Calculations on orthorhombic B1 C3 Y2 [Imm2, No. 44] with vdW-DF-cx yield a calculated band gap of 0.0 eV.
Calculations on Ga4AlN4Sb [R3m] with DFT-LDA (remark: doubtful: it includes the strain energy of another functional's geometry) yield a formation energy of -0.7 eV/atom.
Calculations on hexagonal TiNiSi (titanium nickel silicide) [P-62m, No. 189] with SCAN+rVV10 yield a calculated band gap of 0.0 eV.
Calculations on tetragonal La₂Ni₂AlSi (lanthanum nickel aluminum silicide) [P4mm, No. 99] with HSE06 hybrid DFT yield a lowest optical phonon at the zone centre (negative if imaginary) of 76.93 cm⁻¹.
Calculations on cubic B3 Li1 N6 Sr4 [Im-3m, No. 229] with r2SCAN meta-GGA yield a volume of 15 Å³/atom. Experiment gives it a volume of 14.80 Å³/atom (diffraction).
Calculations on rhombohedral HgSnS₂ (mercury tin sulfide) [R-3m, No. 166] with vdW-DF-C09 yield a density of states within about 0.2 eV of the Fermi level of 0.132 states/eV per atom.
With PET-OMat-S (machine-learned potential), we obtain for orthorhombic Al1 As1 Ga2 P2 [Imm2, No. 44] a bulk modulus of 72 GPa.
Calculations on monoclinic Al2 Ga1 P2 Sb1 [Cm, No. 8] with revTPSS (remark: doubtful: it includes the strain energy of another functional's geometry) yield a formation energy of -0.3 eV/atom.
With r2SCAN meta-GGA, we obtain for inverse spinel triiron tetraoxide (+3% uniaxial deformation along [001], cell otherwise fixed) a magnetic moment of 2.0 μB/atom. When unstrained Fe3O4 (Fd-3m) is measured, the saturation moment per atom is 0.586 μB (approximate).
Calculations on monoclinic NbV₃O₁₀ (niobium vanadium oxide) [Pm, No. 6] with HSE06+D3(BJ) yield a hole mass (harmonic mean over directions) of 2.293 m_e, a shear modulus (Hill average) of 44.33 GPa, a Young's modulus (Hill average) of 115.9 GPa, a highest zone-centre vibration of the computed cell of 1094 cm⁻¹, a Poisson's ratio (Hill average) of 0.307 and a longitudinal speed of sound in a polycrystal of 6.445 km/s.
Calculations on CdSnSb2 [I-42d] (+1.2% biaxial strain in the (100) plane) with PET-MAD-S 1.6+D3(BJ) (machine-learned potential) yield an energy relative to the unstrained cell of 1.352 meV/atom and a mean in-plane stress, positive in tension of 0.560 GPa.
With HISS, we obtain for triclinic Ga1 Ge1 K1 S1 Se3 [P1, No. 1] a highest zone-centre vibration of the computed cell of 400.2 cm⁻¹ and an energy of mixing from KGaGeS4 and KGaGeSe4 in the I-4 structure of 2.614 meV/atom.
With GGA-PBEsol, we obtain for hcp cobalt metal a lowest optical phonon at the zone centre (negative if imaginary) of 163.8 cm⁻¹.
With r2SCAN+rVV10, we obtain for hexagonal Pb1 S1 Se1 Zn1 [P6₃mc, No. 186] (under 3 GPa) a lowest optical phonon at the zone centre (negative if imaginary) of 21.47 cm⁻¹.
Calculations on LiInZrSe3 [P21/m] with r2SCAN0 yield a calculated smallest direct gap of 1.813 eV.
With GGA-PBEsol, we obtain for rhombohedral In₂ScAlO₆ (indium scandium aluminum oxide) [R-3, No. 148] an elastic constant C13 of 72.18 GPa, an elastic constant C33 of 221.4 GPa, an elastic constant C44 of 72.94 GPa, a Poisson's ratio (Hill average) of 0.263, a longitudinal speed of sound in a polycrystal of 6.800 km/s and a transverse speed of sound in a polycrystal of 3.858 km/s.
Calculations on orthorhombic bromine(I) chloride (BrCl) [Cmcm, No. 63] (+0.5% (100) biaxial strain) with PBEsol+D4 (remark: doubtful: it relaxed to a cell whose proportions differ from the given one's by over 8%) yield an energy relative to the unstrained cell of 0.142 meV/atom and a mean in-plane stress, positive in tension of 0.165 GPa.
With HISS, we obtain for orthorhombic intermetallic Sr₂Ag [Pnnm, No. 58] (remark: without LO-TO splitting) a highest zone-center phonon of 119 cm-1.
Calculations on orthorhombic Cd2 Hg1 S2 Te1 [Imm2, No. 44] with SCAN0 yield a calculated band gap of 1.5 eV.
With r2SCAN meta-GGA, we obtain for trigonal C1 La2 N2 O2 [P-3m1, No. 164] a volume of 17 Å³/atom.
Calculations on tetragonal CdAc₂O₄ (cadmium actinium oxide) [I4/mmm, No. 139] (in the unit cell of MgAc₂O₄) with SCAN yield a density of states within about 0.2 eV of the Fermi level of 0.058 states/eV per atom.
With r2SCAN+SOC, we obtain for tetragonal As1 B1 Si2 [I-42d, No. 122] (+1% (100) biaxial strain) an energy relative to the unstrained cell of 2.348 meV/atom and a mean in-plane stress, positive in tension of 2.285 GPa.
Calculations on orthorhombic Pt1 S1 Si1 [Pca2₁, No. 29] with GGA-PBEsol (remark: without LO-TO splitting) yield a highest zone-center phonon of 443 cm-1.
Calculations on orthorhombic Ge1 Si1 [Pmma, No. 51] with DFT-LDA yield a formation energy of 0.0 eV/atom.
With GGA-PBEsol, we obtain for A15 V₃Ir (uniaxial strain ε = +1.5% along [001]) a density of states within about 0.2 eV of the Fermi level of 0.669 states/eV per atom, an energy relative to the unstrained cell of 3.760 meV/atom and a uniaxial stress, positive in tension of 5.969 GPa.
Calculations on rutile GeO2 [P42/mnm] (-0.75% biaxial strain in the (110) plane) with r2SCAN meta-GGA yield a volume of 9 Å³/atom. In the lab, unstrained GeO2 (P42/mnm) shows a volume of 9.26 Å³/atom (diffraction).
With r2SCAN meta-GGA, we obtain for monoclinic C4 Ca1 N4 S4 Sr1 [C2, No. 5] (remark: doubtful) a hole mass (harmonic mean over directions) of 1.464 m_e.
With GGA-PBEsol, we obtain for orthorhombic C3 Ge1 Si4 [Pmm2, No. 25] ((001) biaxial strain, ε_∥ = +2%, ε_⊥ = 0) a density of states within about 0.2 eV of the Fermi level of 0.102 states/eV per atom and a mean in-plane stress, positive in tension of 7.199 GPa.
With LAK, we obtain for tetragonal BaRaSe₂ (barium radium selenide) [P4/mmm, No. 123] (m/n superlattice, m = 1, n = 1) a formation energy of -2.2 eV/atom.
With GGA-PBEsol, we obtain for chalcopyrite copper aluminium ditelluride (-1.5% (100) biaxial strain) a lowest optical phonon at the zone centre (negative if imaginary) of 54.86 cm⁻¹.
With SevenNet-l3i5 (machine-learned potential), we obtain for orthorhombic intermetallic W₂CoNi [Pmm2, No. 25] (remark: without LO-TO splitting) a highest zone-center phonon of 281 cm-1.
With AM05, we obtain for CsPbInCl6 [P312] an elastic constant C33 of 11.43 GPa, an elastic constant C44 of 4.21 GPa, a Poisson's ratio (Hill average) of 0.345, a longitudinal speed of sound in a polycrystal of 2.270 km/s, a transverse speed of sound in a polycrystal of 1.103 km/s and an elastic Debye temperature of 110.1 K.